Computed values

Crystal, Space group, System, experimental value, Theory, Average volume per atom [A^3/atom]
B1 strontium sulfide, -, biaxially strained by +2.4% in the (110) plane, unstrained SrS (Fm-3m): volume 27.14 Å³/atom (diffraction), PBEsol, 27.6
AlGa₂P₂As, P3m1, -, -, GFN1-xTB (tight binding), 22.4